tetragonal YbLiF$_{4}$ by r²SCAN+rVV10 => compression modulus 95 GPa
Co$_{2}$CaO$_{4}$ (Fd$\bar{3}$m, No. 227) by r²SCAN+U => compression modulus 190 GPa
PdRe$_{3}$Si$_{4}$ (R3, No. 146) by r²SCAN => compression modulus 229 GPa
Cr5Mn2Fe (P4/mmm) by r²SCAN => compression modulus 108 GPa
layered LiCoO2 (#166) by GGA-PBE => compression modulus 147 GPa; vs expt.: bulk modulus = 141 GPa (layered rhombohedral (O3), powder, 300 K, high-pressure synchrotron XRD)
TiScBN (Cmcm, No. 63) by r²SCAN => compression modulus 212 GPa
Be$_{2}$Rb$_{2}$O$_{3}$ (Cmce, No. 64) by r²SCAN+rVV10 => compression modulus 52 GPa
Au$_{3}$BaNaSb$_{2}$ (R$\bar{3}$m, No. 166) by r²SCAN+rVV10 => compression modulus 32 GPa
SnGeF8 (Cmmm) by r²SCAN+rVV10 => compression modulus 62 GPa
Nb$_{2}$Li$_{3}$B$_{6}$ (P$\bar{6}$m2, No. 187) by r²SCAN => compression modulus 71 GPa
CdTi2O5 (Cmcm) by r²SCAN => compression modulus 173 GPa
Be$_{3}$Ni$_{2}$Si (P$\bar{3}$m1, No. 164) by GGA-PBE => compression modulus 172 GPa